First-principles data

Q: What does r2SCAN+rVV10 give for FePt2Ni (P4/mmm) (-0.75% uniaxial strain parallel to [001])?
A: The theoretical Eg is 0.00 eV.

Q: What does optPBE-vdW give for La4SeO3 (Pm-3m)?
A: The theoretical Eg is 0.00 eV.

Task: estimate the DFT-HSE06 result for ZrTaSe2Te2 (P3m1) (in the ZrPtSe2Te2 lattice).
Answer: theoretical Eg 0.00 eV

Task: estimate the RS-DDH result for Sr6SnS8 (Fm-3m) (on the lattice of Ca6SnS8).
Answer: theoretical Eg 2.45 eV

Q: What does HSE12 give for KRhSe2 (R3m) (+3% biaxial strain parallel to (0001), zero out-of-plane strain)?
A: The theoretical Eg is 1.92 eV.

Q: What does DFT-HSE06 give for YFe2Ga2C (P4/mmm) (-1.5% (001) biaxial strain)?
A: The theoretical Eg is 0.00 eV.

Task: estimate the HISS result for BiP3S2Te4 (R3m).
Answer: theoretical Eg 0.37 eV

Q: What does TPSSh give for CuTlI4 (I-4)?
A: The theoretical Eg is 1.05 eV.

Task: estimate the r2SCAN+SOC result for Mg5PdSn (P4/mmm).
Answer: theoretical Eg 0.00 eV

Task: estimate the DFT-HSE06 result for PbO (Pmn21) (on the lattice of SnO).
Answer: theoretical Eg 2.52 eV
In experiments on unstrained PbO (tetragonal alpha-PbO, P4/nmm), the band gap is 1.9 eV (optical measurement).

Task: estimate the DFT-r2SCAN result for YRhAuCu (Pmmm) (in the YRhAuAg lattice).
Answer: theoretical Eg 0.00 eV

Task: estimate the optB86b-vdW result for Sc2Te2Se (Cc).
Answer: theoretical Eg 0.39 eV